First-principles data

MgSnBi2 [I-42d, tetragonal] | HSE06 | calculated band gap: 0.00 eV
CuAgSbO3 [Pc], on the lattice of CuAgBiO3 | HSE06 | calculated band gap: 2.21 eV
Sb3N5 [C2/c, monoclinic] | HSE06 | calculated band gap: 1.15 eV
V5Cu [P4/mmm] | HSE06 | calculated band gap: 0.00 eV
Ta2OsIr2NiZn2 [C222] | MVS | calculated band gap: 0.00 eV
ZrCrGaC [P3m1, trigonal] | HSE06 | calculated band gap: 0.00 eV
MoPd7 [I4/mmm, tetragonal], (100)-plane biaxial strain: -0.75% | r2SCAN | calculated band gap: 0.00 eV
ZrMn6AlIn3Sn2 [P-6m2, hexagonal], ferromagnetic (10-11) planes stacked antiferromagnetically | MS-PBEl | calculated band gap: 0.00 eV
Ag2CdSnSe3Te [Cm, monoclinic] | HSE06 | calculated band gap: 0.60 eV
C2H4N2S2 [P21/c] | DD-r2SCANH | calculated band gap: 4.14 eV
Zr3TiS8 [R-3m, rhombohedral], at 2 GPa | HSE06+D3 | calculated band gap: 1.05 eV
Pd2Si [P63/mmc, hexagonal] | vdW-DF | calculated band gap: 0.00 eV [expt.: Pd2Si (P-62m): band gap = 0 eV (a metal, no gap)]
fcc Xe [Fm-3m, cubic] | sX-LDA | calculated band gap: 6.76 eV [expt.: band gap = 9.3 eV (exciton series limit in absorption and reflection)]
PAt3 [R-3, rhombohedral], (0001)-plane biaxial strain: +1.5% | PBEsol | calculated band gap: 1.33 eV
Ge6Se5Te [C2/m] | r2SCAN | calculated band gap: 0.19 eV
C8H4N2 [P21/c, monoclinic], at 1.5 GPa | DD-RSH-CAM | calculated band gap: 5.47 eV
Ni3AgCu2Au2 [R3m, rhombohedral] | HSE06 | calculated band gap: 0.00 eV
LuAgO2 [P63/mmc], +2.25% shear strain between [0001] and [1-100] | HSE06 | calculated band gap: 3.58 eV
C48H20Cl4 [P-1, triclinic], at 2 GPa | SCAN+rVV10 | calculated band gap: 1.98 eV
Bi2SbGaS6 [R3m, rhombohedral], at 1.5 GPa | rVV10 | calculated band gap: 0.36 eV
Ba2MnSe4 [Fmmm, orthorhombic] | LDA (remark: not the ground state) | calculated band gap: 0.00 eV
alpha-quartz SiO2 | HSE06 | calculated band gap: 7.78 eV [expt.: optical gap = 8.5 eV (the onset of absorption, not the exciton's peak, at 80 K, by optical absorption, on a single crystal)]
BiCrCl6 [C2, monoclinic], uud spin arrangement | HSE06 | calculated band gap: 3.36 eV
D022 CrNi3 | HSE06 | calculated band gap: 0.00 eV